crystal & space group & system & method & remark & result & expt. \\
\hline
orthorhombic Sr$_{2}$NiSi$_{3}$ & Pmm2 & - & r2SCAN+rVV10 & - & heat of formation -0.56 eV/atom & - \\
tetragonal BeZn$_{2}$PbTe$_{4}$ & P$\bar{4}$2m & - & r2SCAN meta-GGA & - & mean atomic volume 31.2 Å3/atom & - \\
tetragonal KNaTiWN$_{4}$ & I$\bar{4}$ & - & r2SCAN-L & - & mean atomic volume 16.0 Å3/atom & - \\
cubic CsRb$_{2}$As & Fm$\bar{3}$m & - & DFT (PBEsol) & - & mean atomic volume 37.9 Å3/atom & - \\
rhombohedral KYSSe & R3m & - & DFT (PBEsol) & - & VRH shear modulus G 27.67 GPa; aggregate Young's modulus Y (VRH) 68.47 GPa; c$_{11}$ 88.48 GPa; c$_{12}$ 23.87 GPa; c$_{13}$ 24.31 GPa & - \\
Nb3AsP2 & P-6m2 & - & DFT-LDA & - & heat of formation -1.00 eV/atom & - \\
Co4Zn & I4/m & at 8 GPa & DFT (PBEsol) & without LO-TO splitting & ω$_{max}$(Γ) 293 1/cm & - \\
monoclinic Be$_{4}$Si$_{3}$CN$_{8}$ & C2 & - & PET-MAD-S 1.6 (machine-learned potential) & - & heat of formation -1.07 eV/atom & - \\
AgSnSeF & P4/nmm & - & RS-DDH & - & theoretical band gap 1.52 eV & - \\
body-centered cubic niobium & - & +2% biaxial strain in the (001) plane & GFN1-xTB (tight binding) & - & mean atomic volume 19.4 Å3/atom & unstrained Nb (Im-3m): volume = 17.98 Å³/atom (diffraction) \\
rhombohedral ScRhZnCd$_{3}$ & R3m & - & DFT (PBEsol) & doubtful: the cell and its end members may not have kept one structure & ΔH$_{mix}$ relative to ScRhZn$_{4}$ (F$\bar{4}$3m) and ScRhCd$_{4}$ (F$\bar{4}$3m) 30.83 meV per atom & - \\
Zr2Ti2BiSb & I4mm & - & r2SCAN+SOC & - & near-Fermi-level density of states (DOS, window half-width ≈ 0.2 eV) 0.629 states/eV per atom & - \\